Calculated properties

## Al<sub>4</sub>Te<sub>3</sub>S [Cm]
r2SCAN+D3(BJ)-ATM results
mean atomic volume: 29 A^3/atom

## Sr<sub>3</sub>TiAl<sub>2</sub>O<sub>9</sub> [P-3m1], +0.5% isotropic strain within the (0001) plane
MACE-MPA-0 (machine-learned potential) results
mean atomic volume: 12 A^3/atom

## C3Si7 [Imm2]
r2SCAN meta-GGA results
mean atomic volume: 14 A^3/atom

## Nb<sub>2</sub>N [R-3m]
HSE06 hybrid DFT results
mean atomic volume: 13 A^3/atom

## YTaGe [P4/nmm]
GGA-PBEsol results
mean atomic volume: 21 A^3/atom

## NaSe [P-1]
GGA-PBEsol results
mean atomic volume: 27 A^3/atom

## Ta<sub>8</sub>In [I4/mmm]
PET-OMat-S (machine-learned potential) results
mean atomic volume: 19 A^3/atom

## Ir<sub>2</sub>CoNiGe<sub>8</sub> [I4/mmm]
HSE12s results
mean atomic volume: 16 A^3/atom

## NbRh2Zn [I4/mmm]
PET-OMAD-S (machine-learned potential) results
mean atomic volume: 14 A^3/atom

## Ta<sub>3</sub>W<sub>5</sub> [Im-3m]
r2SCAN meta-GGA results
mean atomic volume: 17 A^3/atom

## BaAu<sub>2</sub>SiSe<sub>4</sub> [I222]
GGA-PBEsol results
mean atomic volume: 26 A^3/atom

## CoPtNi [Imm2]
r2SCAN meta-GGA results
mean atomic volume: 12 A^3/atom

## V<sub>10</sub>AgAu [C2/m]
MACE-MPA-0 (machine-learned potential) results
mean atomic volume: 14 A^3/atom

## Pd<sub>3</sub>PtIn<sub>4</sub> [Pm]
GGA-PBEsol results
mean atomic volume: 18 A^3/atom

## CdZn2Se3 [Imm2]
Stillinger-Weber (force field) results
mean atomic volume: 24 A^3/atom

## La<sub>3</sub>Te<sub>2</sub>S [P-3m1], pressure: 2 GPa
GGA-PBEsol results
mean atomic volume: 29 A^3/atom

## Pt<sub>3</sub>SSe<sub>3</sub>Te<sub>2</sub> [P3m1]
rev-vdW-DF2 results
mean atomic volume: 23 A^3/atom

## cubic Cl6LiRb2Sb [Fm-3m]
MACE-MPA-0 (machine-learned potential) results
mean atomic volume: 29 A^3/atom

## TiCu<sub>2</sub>Pt<sub>2</sub> [I4/mmm]
HSE06 hybrid DFT results
mean atomic volume: 14 A^3/atom

## Pd<sub>2</sub>InGa [P4/mmm]
HSE06 hybrid DFT results
mean atomic volume: 16 A^3/atom

## InNbO<sub>4</sub> [F-43m]
r2SCAN meta-GGA results
mean atomic volume: 29 A^3/atom
expt.: InNbO4 (P2/c): volume = 11.96 Å³/atom (diffraction)

## CaCo<sub>2</sub>As<sub>2</sub> [P-3m1]
HSE06 hybrid DFT results
mean atomic volume: 17 A^3/atom

## Ba3V2O8 [R-3m], +0.75% uniaxial strain along [1-100]
r2SCAN meta-GGA results
mean atomic volume: 16 A^3/atom
expt.: unstrained Ba3V2O8 (R-3m): volume = 15.79 Å³/atom (diffraction)

## Sr<sub>3</sub>CaO<sub>4</sub> [Pm-3m], -1% strain applied along the [001] axis
rigid-ion Morse (force field) results
mean atomic volume: 16 A^3/atom

## Cs2GeF2Cl4 [I4/mmm], at 1 GPa
r2SCAN+D3(BJ) results
mean atomic volume: 26 A^3/atom

## CoPdSi [P4/nmm]
GGA-PBEsol results
mean atomic volume: 12 A^3/atom

## Li3TaSe3S [Cm]
PET-OMAD-S (machine-learned potential) results
mean atomic volume: 24 A^3/atom

## Si2I [R-3m]
r2SCAN+rVV10 results
mean atomic volume: 27 A^3/atom

## Sn<sub>2</sub>STe [Cm]
HSE06 hybrid DFT results
mean atomic volume: 29 A^3/atom

## cubic Na<sub>3</sub>Sb [Fm-3m], +1.5% isotropic strain within the (001) plane
DFT-LDA results
mean atomic volume: 24 A^3/atom
expt.: unstrained Na3Sb (P63/mmc): volume = 29.48 Å³/atom (diffraction)

## Ca<sub>4</sub>MgTe<sub>4</sub>S [Immm]
r2SCAN meta-GGA results
mean atomic volume: 30 A^3/atom

## GdGaO<sub>3</sub> [C2/m]
GGA-PBEsol results
mean atomic volume: 13 A^3/atom